Calculated properties

According to r2SCAN meta-GGA, MoMgBa2N4 [No. 82] has a volumetric mass density of 5.38 g/cm3, an energy above the convex hull of competing phases of 75 meV/atom and an atomization energy per atom of 4.80 eV atom⁻¹.

According to r2SCAN+rVV10, RhInAg2F8 [No. 8] has a volumetric mass density of 5.62 g/cm3, an energy above the convex hull of competing phases of 65 meV/atom and an atomization energy per atom of 3.73 eV atom⁻¹.

At the r2SCAN meta-GGA level, BiLaO2Se [No. 107] shows an electronic dielectric constant of 7.63, a lowest zone-center optical phonon frequency of 62 1/cm, a highest zone-centre vibrational frequency including the LO shift of 522 1/cm and a mean wavenumber of the polar vibrational modes of 78 1/cm.

Experiment gives Ag2BaAs2 (I4/mmm) a volume of 23.02 Å³/atom (295 K, diffraction). According to r2SCAN meta-GGA, Ag2BaAs2 [No. 139] has an average volume per atom of 24 A^3/atom.

According to r2SCAN meta-GGA, Li3Ge [No. 166] has a volumetric mass density of 2.59 g/cm3, an energy above the convex hull of competing phases of -1 meV/atom, an atomization energy per atom of 2.53 eV atom⁻¹ and a density of states at the Fermi level of 0.15 per eV per atom.

At the DFT (PBE) level, InMg3 [No. 225] shows a net spin moment of 0.0 μB per atom.

According to r2SCAN meta-GGA, Be15Cu8Ti6 [No. 225] has a formation enthalpy of -0.3 eV atom⁻¹.

At the r2SCAN meta-GGA level, InZrSc2 [No. 123] shows a formation enthalpy of -0.3 eV atom⁻¹.

At the r2SCAN+rVV10 level, Tl2BaSnTe4 [I-42m] shows a volumetric mass density of 6.95 g/cm3, an energy above the convex hull of competing phases of 0 meV/atom and an atomization energy per atom of 3.32 eV atom⁻¹.

At the r2SCAN meta-GGA level, CoMoP2 [No. 194] shows a ρ(300 K) of 27 uOhm cm.

According to r2SCAN meta-GGA, Ca3Cu8Sn4 [P63mc] has an ω_max(Γ) without LO-TO splitting of 242 1/cm, a lowest optic-mode frequency ω_opt,min of 62 1/cm and a Ca vibrational wavenumber (in phase with its own images) of 166 1/cm.

According to HSE06 hybrid DFT, SrSbBr2F5 [No. 2] has a theoretical band gap of 2.5 eV.

At the r2SCAN+rVV10 level, Bi2SrLi2 [No. 129] shows a volumetric mass density of 6.49 g/cm3, an energy above the convex hull of competing phases of 10 meV/atom, an atomization energy per atom of 2.82 eV atom⁻¹ and a density of states at the Fermi level of 0.27 per eV per atom.

According to r2SCAN meta-GGA, PdBa2 [No. 139] has a ρ(300 K) of 75 uOhm cm.

According to r2SCAN meta-GGA, PbPtO3 [Pnma] has a formation enthalpy of -0.9 eV atom⁻¹.

At the DFT (PBEsol) level, Sc2AlO6B [No. 11] shows a net spin moment of 0.0 μB per atom.

At the DFT (PBEsol) level, La2AlSiH3 [Pm] shows a formation enthalpy of -0.7 eV atom⁻¹.

Measurements on Ga3Sc (Pm-3m) find an electron–phonon coupling constant of 0.45 (by McMillan's formula, inverted McMillan formula from Tc and the Debye temperature). At the linear response in PBEsol level, L12 Ga3Sc shows an electron-phonon coupling constant λ of 0.53.

According to r2SCAN meta-GGA, SnZrO4 [No. 30] (remark: without LO-TO splitting) has a maximum zone-center phonon frequency (no LO-TO splitting) of 758 1/cm.

According to r2SCAN+rVV10, PdRbH4 [No. 123] has a volumetric mass density of 4.68 g/cm3, an atomization energy per atom of 2.62 eV atom⁻¹ and a density of states at the Fermi level of 0.066 per eV per atom.

At the DFT (PBEsol) level, ScZrGe [P4/nmm] shows a volumetric mass density of 5.96 g/cm3 and a density of states at the Fermi level of 0.63 per eV per atom.

According to full matrix elements in PBEsol, on HSE06's bands, Pb3TeI3Cl [P-3m1] (carriers: electrons) has an electron mobility μe (full matrix elements) of 100 cm²/Vs.

According to r2SCAN with independent particles and HSE06's gap, AlCuSi2As4 [No. 82] (gap: HSE06, wavelength: 589, thickness: 500) has an ion-clamped dielectric constant within the independent-particle approximation (IPA) of 11.20.

At the HSE06 hybrid DFT level, Be2MgCl6 [No. 14] shows a theoretical band gap of 6.5 eV.

At the vdW-DF-cx level, CsGe2I5 [No. 35] shows a volumetric mass density of 4.86 g/cm3 and an energy above the convex hull of competing phases of 31 meV/atom.

At the r2SCAN+rVV10 level, Sn4Se3I2 [No. 164] shows an effective hole mass mh* along the direction of largest mass of 0.23 m_e, an energy separation between the highest and second-highest valence bands at the VBM k-point of 1.04 eV, a minimum interband spacing to the next-higher band over near-edge electron states of 0.67 eV, a minimum VB1–VB2 splitting over states near the VBM of 0.87 eV and a mean in-plane effective mass of holes mh* of 0.10 m_e.

According to DFT (PBEsol), CuPaCl6 [R-3] has an electronic dielectric constant of 5.67, a lowest zone-center optical phonon frequency of 64 1/cm, a highest zone-centre vibrational frequency including the LO shift of 333 1/cm and a Cu vibrational wavenumber (in phase with its own images) of 78 1/cm.

According to DFT (PBEsol), Nb2SrO6 [No. 12] (window: 120 400) has an ω_max(Γ) without LO-TO splitting of 843 1/cm.

According to r2SCAN+rVV10, BiNaS2 [No. 129] has a net spin moment of 0.0 μB per atom.

At the r2SCAN+rVV10 level, PbAu2C4N4 [No. 139] shows an average volume per atom of 17 A^3/atom.

Experiment gives BaSi2 (Pnma) a linear thermal expansion coefficient of 8.2 10⁻⁶/K (293 to 923 K). At the PBEsol, quasi-harmonic to first order level, BaSi2 [No. 166] shows a direction-averaged linear CTE at 300 K from PBEsol of 6.3 ppm/°C, a DFT-PBEsol average linear TEC in the range 300–1000 K of 6.7 ppm/°C, a thermodynamic Gruneisen parameter γth from PBEsol at T = 300 K of 0.66 and a (∂P/∂T)_V at 300 K from PBEsol of 0.95 MPa/K.

According to r2SCAN, of the electrons alone, at long wavelengths, Mg5Na4Se5Cl4 [No. 139] has an optical refractive index of 2.011 and an optical birefringence of 0.175.